Task: estimate the HSE06 hybrid DFT result for PdAgZnIn (space group F-43m).
Answer: bulk modulus 111 GPa

Task: estimate the DFT (PBEsol) result for Ca2YAgSe4 (space group P2/m).
Answer: bulk modulus 60 GPa

Task: estimate the PET-OMat-S+D3(BJ) (machine-learned potential) result for ordered Ga0.2Sc0.8N (space group Imm2).
Answer: bulk modulus 148 GPa

Q: What does PET-MAD-S 1.6 (machine-learned potential) give for ordered Sc2In0.5Al0.5 (space group P-6m2)?
A: The bulk modulus is 66 GPa.

Q: What does HSE06 hybrid DFT give for MoIr2Si2 (space group P-3m1)?
A: The bulk modulus is 242 GPa.

Task: estimate the PET-OMat-S (machine-learned potential) result for CaLi2SiSTe3 (space group Cm).
Answer: bulk modulus 24 GPa

Q: What does PET-OMAD-S (machine-learned potential) give for RuAl2 (space group Cmcm)?
A: The bulk modulus is 164 GPa.

Task: estimate the PET-MAD-S 1.6 (machine-learned potential) result for InSnBr3 (space group C2/m).
Answer: bulk modulus 11 GPa

Q: What does rVV10 give for Ge3SSe5 (space group P3m1)?
A: The bulk modulus is 37 GPa.

Q: What does SevenNet-0 (machine-learned potential) give for Zr4AgAu3Zn4 (space group Imm2)?
A: The bulk modulus is 115 GPa.

Task: estimate the DFT (PBEsol) result for Co3PtSi8 (space group Pm-3m).
Answer: bulk modulus 180 GPa

Q: What does PET-OMat-S+D3(BJ) (machine-learned potential) give for ordered Cd0.25Hg0.5Zn0.25Te (space group P3m1)?
A: The bulk modulus is 41 GPa.

Q: What does DFT (PBEsol) give for Ca3LaY3O9 (space group R3)?
A: The bulk modulus is 112 GPa.

In the lab, ScVO4 (zircon, I41/amd) shows a bulk modulus of 178 GPa (300 K, high-pressure powder XRD).
Q: What does DFT (PBEsol) give for ScVO4 (space group Cmcm)?
A: The bulk modulus is 88 GPa.

Q: What does DFT (PBEsol) give for Mg4Zn2S3Se3 (space group P3m1)?
A: The bulk modulus is 57 GPa.

Q: What does MACE-MPA-0 (machine-learned potential) give for CuPbSb (space group P2_13)?
A: The bulk modulus is 52 GPa.